Computed values

| Compound | Symmetry | Case | Theory | Remark | Result | experimental value |
|---|---|---|---|---|---|---|
| triclinic silver manganese phosphate | P-1, triclinic | - | PBE+U | - | mean atomic volume 13.1 Å3/atom | - |
| orthorhombic Te2MoO9 | Cmmm, orthorhombic | - | DFT (PBEsol) | - | theoretical density 4.691 g/cm³; nearest-neighbor distance averaged over all atoms 1.900 Å; cell length a 7.257 Å; b lattice parameter 12.73 Å; c lattice constant 3.795 Å; average distance from the Te site to its 6 nearest neighbors 1.913 Å | - |
| Mo2S3Se | - | sheet | DFT (PBEsol) | doubtful | CBM depth below vacuum 3.84 eV | - |
| orthorhombic Sn2GeSiO8 | Cmmm, orthorhombic | -1.5% biaxial strain in the (010) plane, other dimensions held | DFT (PBE) | - | computed minimum direct band gap 1.703 eV | - |
| vacancy-ordered double perovskite cesium chlorostannate | - | +0.8% uniaxial strain along [001] | HSE06@PBE | - | computed bandgap energy 3.97 eV | unstrained Cs2SnCl6 (Fm-3m): optical gap = 4.53 eV (powder, diffuse reflectance) |
| triclinic YInGeSiO7 | P1, triclinic | +2% biaxial strain in the (001) plane | DFT (PBE) | - | mean atomic volume 13.6 Å3/atom | - |
| tetragonal MgGeO2 | P4mm, tetragonal | - | HSE06@PBE | - | computed bandgap energy 2.26 eV | - |
| monoclinic WAlB3 | Cm, monoclinic | - | DFT (PBEsol) | - | mean atomic volume 10.2 Å3/atom | - |
| SnNiBr4 | - | sheet | vdW-DF-cx | - | largest on-site spin moment 1.377 μ_B | - |
| TiPtAl2 | Pmn21 | - | MS2 | doubtful: it includes the strain energy of another functional's geometry | E_form -0.72 eV per atom | - |
| cubic Ge5C3 | P-43m, cubic | - | PET-MAD-S 1.6 (machine-learned potential) | - | Vickers hardness predicted by an empirical model 14.33 GPa; aggregate compressional wave velocity V_P 6.647 km/s; transverse acoustic velocity v_T in polycrystalline form 4.054 km/s; Debye temperature from elastic wave velocities 548.6 K | - |
| orthorhombic caesium tetrabromozincate | Pnma, orthorhombic | +0.5% uniaxial strain along [010] | DFT (PBEsol) | - | computed bandgap energy 3.97 eV | - |
| GaTaAs2I2 | Pm | at 1 GPa | DFT-LDA | - | computed bandgap energy 0.00 eV | - |
| tetragonal SrAu2As2 | P4/nmm, tetragonal | - | SCAN | doubtful: it includes the strain energy of another functional's geometry | E_form -0.64 eV per atom | - |
| Sn3SiO8 | Pmmm | -1% biaxial strain in the (010) plane | HSEsol | - | computed minimum direct band gap 2.694 eV | - |
| tetragonal InGaN2 | P4/mmm, tetragonal | on the lattice of InScN2 | r²SCAN+rVV10 | doubtful | average DOS within approximately ±0.2 eV of the Fermi level 0.096 states/eV per atom | - |